formula & space group & case & functional & remark & result & lab value \\
\hline
Sb2Te3 & #166 & at 2 gigapascals & PET-MAD-S 1.6+D3(BJ) (machine-learned potential) & - & average volume per atom 30.9 Å3/atom & Sb2Te3 (R-3m) at ambient pressure: volume = 31.97 Å³/atom (302 K, diffraction) \\
Al2Cu & #164 & +1% axial strain in the [1-100] direction & GGA-PBEsol & - & average volume per atom 14.5 Å3/atom & unstrained Al2Cu (I4/mcm): volume = 14.96 Å³/atom (diffraction) \\
CoC2N2S2 & - & sheet, +3% in-plane biaxial strain & HSE & - & total magnetic moment per atom 0.14 μB/atom & - \\
α-Si3N4 & P31c & -0.75% biaxial strain in the (0001) plane & HSE06@PBE & - & calculated direct gap Eg,dir 6.312 eV & unstrained Si3N4 (P31c): optical gap = 5.6 eV (powder, diffuse reflectance edge) \\
C11Si & Cm & - & PET-OMat-S (machine-learned potential) & without LO-TO splitting & highest-frequency Γ mode without LO–TO splitting 1258 cm-1 & - \\
HfMo5CN5 & #156 & - & GGA-PBE & - & unit-cell edge length a 2.903 angstrom; unit cell dimension c 17.18 angstrom; mass per unit volume 9.805 g/cm3; mean NN distance 2.191 angstrom & - \\
breithauptite (NiSb) & #194 & +2% [0001] uniaxial strain, lateral dimensions fixed & GGA-PBEsol & without LO-TO splitting & highest-frequency Γ mode without LO–TO splitting 239 cm-1 & - \\
BaFe12B6 & #166 & - & GGA-PBE & - & unit-cell edge length a 9.720 angstrom; unit cell dimension c 7.526 angstrom & - \\
PtNiGeSi & #31 & +1.5% axial strain in the [010] direction & GGA-PBE & - & electronic DOS in a window of about ±0.2 eV centered on the Fermi energy 0.259 states/eV per atom & - \\
Sc3InN4 & I4/mmm & - & GGA-PBEsol & - & calculated E_gap 0.57 eV & - \\
FeCoNi & #44 & - & WC & doubtful: it includes the strain energy of another functional's geometry & heat of formation 0.01 eV per atom & - \\
W3VSi5 & #44 & - & SevenNet-0 (machine-learned potential) & - & incompressibility 198 GPa & - \\
Hf3N2S3 & #189 & - & PET-OMAD-S (machine-learned potential) & - & lowest zone-center optical phonon frequency (negative if imaginary) -161.6 cm-1 & - \\
Ta2W3N5 & Cm & - & MACE-MPA-0 (machine-learned potential) & - & heat of formation -0.57 eV per atom & - \\
ZrTi3Si4 & #9 & - & GGA-PBE & - & average volume per atom 15.7 Å3/atom & - \\
Sn2Ge2SSe3 & #6 & at 4 gigapascals & PW91 & - & calculated direct gap Eg,dir 0.740 eV & - \\